Simulation summary

formula, space group, case, method, remark, result, expt.
chalcopyrite MgSiP2, I-42d, -, HSE06 hybrid DFT, -, calculated maximum bandgap in the neighbourhood of the Fermi energy 2.016 eV; calculated E_gap (HOMO-LUMO) 2.016 eV, "band gap = 2.34 eV (chalcopyrite, UV-vis-NIR transmittance)"
HfTaAg, P4/nmm, -, DFT (PBEsol), -, second-order elastic constant C33 202.6 GPa; second-order elastic constant C44 83.19 GPa; VRH Poisson's ratio 0.319; aggregate compressional wave velocity VP 4.082 km s⁻¹; transverse acoustic velocity vT in polycrystalline form 2.104 km s⁻¹; θD from the mean sound velocity 265.9 K, -
ScCu2Zn10, P-1, "neutral Cu vacancy, simulation box of 26 atoms", DFT (PBEsol), -, density of states within about 0.4 eV of the Fermi energy 0.377 states/eV per atom, -
HfTaGaC, P-3m1, -, r2SCAN meta-GGA, -, density of states within about 0.2 eV of the Fermi energy 0.279 states/eV per atom, -
cubic Rb3Bi (110), Fm-3m, film thickness 12.6 Å, MS-PBEl, -, electron affinity χ 2.0 eV, -
strontium dioxide (001), Immm, film thickness 9.7 Å, HSE06 hybrid DFT, -, calculated Eg 3.7 eV, -
B11 TiAu, -, "Zr replacing Au, x_Zr = 6.25%", N12, -, density of states within about 0.4 eV of the Fermi energy 0.804 states/eV per atom, -
Sr2ZnPBi, P21/m, -, r2SCAN+SOC, doubtful, electron effective mass 0.52 m_e, -